Calculated properties

Compound  Space group  Case  Theory  Remark  Volume per atom [Å³/atom]  experimental value
B2 LuIr  Pm-3m  -  LDA  -  18  volume = 18.46 Å³/atom (diffraction)
ordered In$_{0.5}$Al$_{1.5}$O$_3$  No. 8  biaxially strained by +2.4% in the (010) plane  r²SCAN  -  11  -
AlB5N6  Amm2  -  PBE+D3(BJ)  -  10  -
GeSi2O6  C222  +3% uniaxial strain along [001]  rigid-ion Morse (force field)  -  15  -
La2ScAlO6  P4/mmm  -  MACE-MPA-0 (machine-learned potential)  -  12  -
ThPt2Si2  I4/mmm  -  r²SCAN  -  18  -
alpha-calcium digermanide  -  biaxially strained by +1% in the (0001) plane  PBE  -  24  -
beta-silicon nitride  -  biaxially strained by +1% in the (0001) plane  PBE  -  11  unstrained Si3N4 (P63/m): volume = 10.39 Å³/atom (200 K, diffraction)
ordered CdGeS$_{1.5}$Te$_{0.5}$  No. 47  -  PBEsol  -  21  -
ScInO$_3$  No. 156  -  MACE-MPA-0+D3(BJ) (machine-learned potential)  -  14  -
Li2CdSnS4  Pmn21  +1.5% biaxial strain in the (010) plane  r²SCAN  -  23  unstrained Li2CdSnS4 (Pmn21): volume = 22.48 Å³/atom (296 K, diffraction)
MgCd4ZnS6  P3m1  -  PBEsol  -  23  -
HfOs2  P63/mmc  -0.75% uniaxial strain along [11-20]  MACE-MPA-0 (machine-learned potential)  -  17  -
akimotoite (MgSiO3)  R-3  at 2.5 GPa  PBE+D3  -  9  MgSiO3 (R-3) at ambient pressure: volume = 8.75 Å³/atom (diffraction)
Co3PtSi4  R3  -  PBE  -  12  -
2H-gallium(III) arsenide  -  -  PBEsol+D3(BJ)  -  22  GaAs (F-43m): volume = 22.59 Å³/atom (diffraction)
zinc-blende gallium(III) phosphide  No. 216  -  GFN1-xTB (tight binding)  -  23  volume = 20.24 Å³/atom (diffraction)
LaScS3  R3m  at 4.5 GPa  MACE-MPA-0 (machine-learned potential)  -  23  -
ytterbium magnesium antimonide (YbMg2Sb2)  #164  +0.75% biaxial strain parallel to (0001)  PET-OMat-S (machine-learned potential)  doubtful: it relaxed to a cell whose proportions differ from the given one's by over 8%  27  unstrained YbMg2Sb2 (P-3m1): volume = 28.24 Å³/atom (diffraction)
GeZrO$_3$  No. 87  -  r²SCAN+rVV10  -  15  -
CaFCl  No. 194  biaxially strained by -1% in the (11$\bar{2}$0) plane  PET-OMAD-S (machine-learned potential)  -  18  unstrained CaFCl (P4/nmm): volume = 17.23 Å³/atom (diffraction)
ordered MgGe$_{0.5}$Si$_{0.5}$O$_3$  No. 146  biaxially strained by -1% in the (0001) plane  PBEsol  -  9  -
WTaSeTe3  P3m1  -  rev-vdW-DF2  -  25  -
hexagonal silver(I) oxide  -  biaxially strained by +4.5% in the (0001) plane  LAK  -  16  unstrained Ag2O (Pn-3m): volume = 17.50 Å³/atom (diffraction)